First-principles data

* La2SnS4 [Cc]: r2SCAN+rVV10 calculated minimum direct energy gap 1.99 eV
* LuAsOI [P-3m1]: HSE06 calculated minimum direct energy gap 1.44 eV
* K2AuP [Cmcm]: r2SCAN, of the electrons alone, at long wavelengths optical birefringence 0.799, refractive index 2.512
* Li3Pd2Pt [R-3c]: r²SCAN net spin moment 0.00 μB/atom
* Sm4O4Se3 [Amm2]: HSE06 (remark: 4f levels left out) calculated minimum direct energy gap 2.18 eV [experiment: optical gap = 1.9 eV (roughly, at an unstated temperature, by diffuse reflectance)]
* ZnAlPS [R3m]: r2SCAN, static, by perturbation theory static powder SHG coefficient 9.71 pm/V, static second-harmonic d coefficient for like polarizations in the most favorable direction 15.97 pm/V
* caesium tellurite [P-3]: G₀W₀@r2SCAN (with r2SCAN's spin-orbit coupling added) smallest direct bandgap in single-shot GW (G₀W₀) with spin–orbit effects 6.12 eV, calculated direct QP gap minus fundamental QP gap (G_0W_0, SOC included) 0.13 eV
* Sr3Hg11Te2 [R-3m]: r2SCAN+rVV10 cell volume per atom 28.1 Å³ per atom
* CaNiAu2 [Cmcm]: r²SCAN heat of formation -0.44 eV per atom
* KAlSi2O6 [P1]: r²SCAN cell volume per atom 15.3 Å³ per atom [experiment: KAlSi2O6 (I41/a): volume = 14.43 Å³/atom (diffraction)]
* Ac2Al2I [R-3m]: r2SCAN+rVV10 cell volume per atom 32.0 Å³ per atom
* phosphorus(III) iodide [P63]: r2SCAN+rVV10, at 0 K, by one route spontaneous electric polarisation (P_s) 52.4 μC/cm²